Simulation summary

At the HSE level, galena (PbS) shows a calculated lowest direct bandgap of 0.625 eV. In experiments on it, the smallest direct gap is 0.41 eV (rocksalt, 300 K).
At the HSE06@PBE level, NiAs-type MgTe ((10-10)-plane biaxial strain: +1%) shows a calculated lowest direct bandgap of 2.832 eV. Measurements on unstrained MgTe (zincblende, F-43m) find a band gap of 3.4 eV (direct, low temperature).
According to PBEsol+U, rhombohedral WTiLi2O6 (space group R3) has a calculated lowest direct bandgap of 3.006 eV.
At the HSE06@PBE level, spinel Zn2SiO4 shows a calculated lowest direct bandgap of 4.538 eV. Experiment gives Zn2SiO4 (willemite, R-3) a band gap of 5.4 eV.
According to GGA-PBEsol, hexagonal Y2AuAgO4 (space group P-6m2) has a calculated lowest direct bandgap of 2.615 eV.
At the HSE level, Bi2TiMoO8 (space group C2) shows a calculated lowest direct bandgap of 2.885 eV.
According to r²SCAN, trigonal CdPb2Cl6 (space group P3m1) has a calculated lowest direct bandgap of 3.245 eV.
According to GGA-PBE, rhombohedral ZrSi3O8 (space group R3m) has a calculated lowest direct bandgap of 4.516 eV.
According to GGA-PBE, monoclinic ordered Hf0.5Zr0.5GeO4 (space group P2) (sheared by +3.38% between the [010] and [001] axes) has a calculated lowest direct bandgap of 3.067 eV.
At the HSE level, an atomically thin sheet of GeO2 shows a calculated lowest direct bandgap of 4.985 eV.
At the PBE+D2 level, trigonal ordered MoSe0.5Te1.5 (space group P3m1) shows a calculated lowest direct bandgap of 0.821 eV.
According to GGA-PBE, orthorhombic Cu2CsCl3 (space group Cmcm) ((001)-plane biaxial strain: +1.5%) has a calculated lowest direct bandgap of 1.787 eV. As measured, Cu2CsCl3 (Cmcm) has an optical gap of 4.33 eV (film, 90 K, optical absorption).
According to optB88-vdW, hexagonal ordered W0.5Mo0.5Te2 (space group P-6m2) has a calculated lowest direct bandgap of 0.824 eV.
At the r²SCAN level, rhombohedral Zn2BeMgS4 (space group R3m) shows a calculated lowest direct bandgap of 3.378 eV.
At the HSE06@PBE level, PbLa2ZrO6 (space group P21/c) shows a calculated lowest direct bandgap of 1.947 eV.
At the GGA-PBE level, monoclinic AlBN2 (space group Cm) shows a calculated lowest direct bandgap of 2.783 eV.
At the HSE level, rhombohedral ordered Mg0.5Zn0.5SiO3 (space group R3) shows a calculated lowest direct bandgap of 7.075 eV.
According to SCAN, orthorhombic ordered Hf0.5Ti0.5O2 (space group Pmmm) (sheared by +4.5% between the [001] and [100] axes) has a calculated lowest direct bandgap of 2.263 eV.
At the GW (G₀W₀@PBE) level, SrTiO3 (space group R3m) shows a calculated lowest direct bandgap of 4.219 eV. Measurements on SrTiO3 (Pm-3m) find a smallest direct gap of 3.85 eV (spectroscopic ellipsometry at room temperature).
At the HSE06@PBE level, orthorhombic ordered Cd0.25Hg0.25Mg0.5Se (space group Pmm2) shows a calculated lowest direct bandgap of 1.756 eV.
At the GGA-PBE level, monoclinic HfO2 (space group P21/c) (at 7.5 GPa) shows a calculated lowest direct bandgap of 4.462 eV. Measurements on HfO2 (monoclinic, P21/c) at ambient pressure find a smallest direct gap of 5.61 eV (powder, 300 K, diffuse reflectance).
At the r²SCAN level, tetragonal CuLaOS (space group P4/nmm) shows a calculated lowest direct bandgap of 1.936 eV. Measurements on CuLaOS (P4/nmm) find a band gap of 3.1 eV (ZrCuSiAs type, direct).
According to r²SCAN, CoAl (space group P213) (remark: doubtful: the gap is so narrow that the bands may be crossed or inverted) has a calculated lowest direct bandgap of 0.058 eV.
At the GGA-PBE level, monoclinic ordered Ge1.5Si1.5N4 (space group Pm) ((001)-plane biaxial strain: -2%) shows a calculated lowest direct bandgap of 3.181 eV.
At the WC level, Ga2AlSb3 (space group Imm2) (+1.2% biaxial strain in the (001) plane) (remark: doubtful: the gap is so narrow that the bands may be crossed or inverted) shows a calculated lowest direct bandgap of 0.023 eV.
At the PW91 level, chalcopyrite GaCuTe2 ((001)-plane biaxial strain: +1.6%) (remark: doubtful: the gap is so narrow that the bands may be crossed or inverted) shows a calculated lowest direct bandgap of 0.034 eV. In the lab, unstrained GaCuTe2 (chalcopyrite, I-42d) shows a band gap of 1.23 eV.
At the LDA level, orthorhombic Zr2LaRbO6 (space group Amm2) shows a calculated lowest direct bandgap of 3.433 eV.
According to HSE06@PBE, ZnSiN2 (space group R3m) (-2.4% biaxial strain in the (0001) plane) has a calculated lowest direct bandgap of 2.372 eV.
According to LDA+U, monoclinic ordered Zr0.5Hf0.5O2 (space group P2/c) has a calculated lowest direct bandgap of 4.018 eV.
According to HSE03, an atomically thin sheet of ordered In0.5Ga0.5Te has a calculated lowest direct bandgap of 1.797 eV.
According to HSE06@PBE, monoclinic Ga3LuO6 (space group Cm) ((010)-plane biaxial strain: +2.4%) has a calculated lowest direct bandgap of 3.840 eV.
At the WC level, rosiaite-type CaSb2O6 shows a calculated lowest direct bandgap of 3.177 eV.